Task: estimate the r2SCAN result for ilmenite zinc metastannate.
Answer: volume 11.4 Å3/atom

Q: What does r2SCAN give for arsenic(III) telluride (I2$_{1}$3)?
A: The formation energy from the elements is 0.12 eV per atom.
Experiment gives As2Te3 (C2/m) a formation enthalpy of -0.0781 eV/atom (298 K).

Task: estimate the r2SCAN result for Lu$_{2}$Fe$_{3}$CoSi$_{4}$ (C222).
Answer: theoretical density 7.82 g/cm3, cohesive energy (E$_{coh}$) 5.18 eV per atom and DOS at the Fermi level 0.435 per eV per atom

Task: estimate the r2SCAN result for PdInF$_{5}$ (C2).
Answer: total magnetic moment per atom 0.00 μB/atom

Q: What does r2SCAN give for TaW$_{2}$N$_{5}$ (Pc)?
A: The total magnetic moment per atom is 0.00 μB/atom.

Task: estimate the PBEsol result for Ti$_{3}$Mn$_{3}$N (Fd$\bar{3}$m).
Answer: max. atomic moment 0.47 μB, saturation magnetic polarisation J$_{s}$ 0.00 T, absolute value of the spin polarization at E$_{F}$ 0.00 % and energy of the lowest non-ferromagnetic order relative to the ferromagnetic state -4 meV per magnetic atom

Task: estimate the r2SCAN+U result for Ba2NiPdO5 (P-1).
Answer: computed E$_{g}$ (direct) 0.90 eV

Q: What does r2SCAN give for Lu$_{2}$Co$_{3}$NiTl$_{2}$ (Pmm2) (remark: the magnetic order is undecided)?
A: The max. atomic moment is 1.87 μB, the saturation magnetic polarisation J$_{s}$ is 0.43 T, the absolute value of the spin polarization at E$_{F}$ is 27 % and the energy of the lowest non-ferromagnetic order relative to the ferromagnetic state is -1 meV per magnetic atom.

Q: What does r2SCAN+U give for BaNi$_{2}$HfO$_{6}$ (Pmm2)?
A: The max. atomic moment is 1.67 μB, the saturation magnetic polarisation J$_{s}$ is 0.00 T and the energy of the lowest non-ferromagnetic order relative to the ferromagnetic state is -66 meV per magnetic atom.

Q: What does r2SCAN give for MnBe$_{3}$ (Pm$\bar{3}$m)?
A: The volume is 8.7 Å3/atom.

Task: estimate the PBEsol+DMFT at 600 K with a fixed double counting result for MgCoN (P4$_{2}$/mmc) (double counting: fixed, bands: pbesol, kelvin: 600).
Answer: magnetic-ion contribution to the states at the poorer edge of the DMFT gap (0 if there is no gap or a wide band sets it) 0.00 %

Task: estimate the r2SCAN result for CaPtOF$_{2}$ (Pmn2$_{1}$).
Answer: volume 13.3 Å3/atom

Task: estimate the r2SCAN result for CaCoCrWSe$_{6}$ (P1).
Answer: formation energy from the elements -0.84 eV per atom

Task: estimate the r2SCAN result for calcium metaborate (Pbcn).
Answer: formation energy from the elements -2.91 eV per atom
In the lab, it shows a formation enthalpy of -2030.9 kJ/mol (single crystal, 298 K).

Task: estimate the r2SCAN+U result for Cu$_{3}$HgMnSbO$_{6}$ (C2).
Answer: theoretical density 6.91 g/cm3, formation energy with respect to competing phases 101 meV/atom and DOS at the Fermi level 0.08 per eV per atom

Task: estimate the r2SCAN+U result for iron(III) vanadate-II.
Answer: max. atomic moment 3.99 μB, saturation magnetic polarisation J$_{s}$ 0.00 T and energy of the lowest non-ferromagnetic order relative to the ferromagnetic state -23.1 meV per magnetic atom
As measured, FeVO4 (P-1) has an ordered moment of 4.51 μB (for Fe, the largest of three sites, along the ellipse's major axis, at 2 K, by neutron diffraction).

Task: estimate the r2SCAN result for Ti$_{4}$Mn$_{2}$O (Fd$\bar{3}$m) (spin polarisation off).
Answer: shear modulus μ 102 GPa and Young's modulus 262 GPa

Q: What does derived from diffusion Monte Carlo on cohesion (with LDA's fixed nodes) and from the RPA on formation and cohesion (on r2SCAN's orbitals) give for MgB$_{2}$C$_{2}$ (Pnnm)?
A: The cohesive-energy deficit in the random-phase approximation (RPA) is 0.35 eV per atom.

Q: What does r2SCAN give for Cr$_{2}$Cu$_{5}$Ga$_{3}$ (P4/nmm)?
A: The computed band gap is 0.00 eV.

Task: estimate the HSE06+D3 result for MgMoF$_{8}$ (P$\bar{3}$).
Answer: computed band gap 5.56 eV

Task: estimate the r2SCAN result for BaGe2O4 (P21/c).
Answer: computed band gap 3.70 eV

Task: estimate the r2SCAN result for Cr5B (Pmmn).
Answer: theoretical density 6.63 g/cm3, formation energy with respect to competing phases 21 meV/atom, cohesive energy (E$_{coh}$) 4.06 eV per atom and DOS at the Fermi level 0.29 per eV per atom

Q: What does r2SCAN give for Y$_{5}$N$_{4}$ (R$\bar{3}$m)?
A: The volume is 19.1 Å3/atom.

Q: What does r2SCAN+U give for cobalt difluoride (Pbcn)?
A: The volume is 11.6 Å3/atom.
Experimentally, CoF2 (P42/mnm) has a volume of 11.69 Å³/atom (diffraction).